How well do first-principles methods describe Cs2TaCl6 (I4/mmm)?

Lattice constant a: calculated: PBE 7.509 Å | measured: 7.289 Å (tetragonal, 4 K, powder XRD refinement)
Lattice constant c: calculated: PBE 10.62 Å | measured: 10.16 Å (tetragonal, 4 K, powder XRD refinement)